Calculated properties

LDA gives tetragonal HfFe$_{4}$Al$_{8}$ [I4/mmm, #139] (at p = 2.5 GPa) an atomic volume of 13.0 A^3/atom.
GGA-PBEsol predicts that Cr5Al2C3 [R-3m] has an atomic volume of 10.3 A^3/atom.
PET-OMat-S (machine-learned potential) predicts that tetragonal TiPt$_{5}$P [P4/mmm, #123] ((001) in-plane biaxial strain of +2%) has an atomic volume of 15.8 A^3/atom.
GGA-PBEsol gives tetragonal CuAgB$_{2}$Se$_{4}$ [I-4, #82] ((001) in-plane biaxial strain of +1%) an atomic volume of 17.7 A^3/atom.
LDA gives Hf6CoGa2 [P-62m] (at 4 GPa) an atomic volume of 17.6 A^3/atom.
BEEF-vdW gives TlAgSe [P4/nmm] an atomic volume of 27.7 A^3/atom. As measured, TlAgSe (Pnma) has a volume of 25.11 Å³/atom (diffraction).
PET-OMat-S (machine-learned potential) predicts that tetragonal NiAu$_{8}$ [I4/mmm, #139] (-1% strain applied along the [100] axis) has an atomic volume of 17.2 A^3/atom.
GGA-PBEsol gives Pb5S2SeTe2 [R-3m] an atomic volume of 29.1 A^3/atom.
r²SCAN gives tetragonal BaSrYSbO$_{6}$ [I-4, #82] an atomic volume of 14.6 A^3/atom.
r²SCAN predicts that tetragonal Zr$_{4}$Pd$_{4}$In$_{2}$BiSb [I-4, #82] ((001) in-plane biaxial strain of +1%) has an atomic volume of 22.0 A^3/atom.
MACE-MPA-0+D3(BJ) (machine-learned potential) gives monoclinic C$_{22}$H$_{8}$NiO$_{6}$S$_{12}$ [P2$_{1}$/c, #14] (at p = 3 GPa) (remark: doubtful: it relaxed to a cell whose proportions differ from the given one's by over 8%) an atomic volume of 12.9 A^3/atom. Experiment gives C22H8NiO6S12 (P21/c) at ambient pressure a volume of 14.38 Å³/atom (290 K, diffraction).
GGA-PBEsol gives orthorhombic CrOs$_{3}$ [Pmmn, #59] an atomic volume of 13.3 A^3/atom.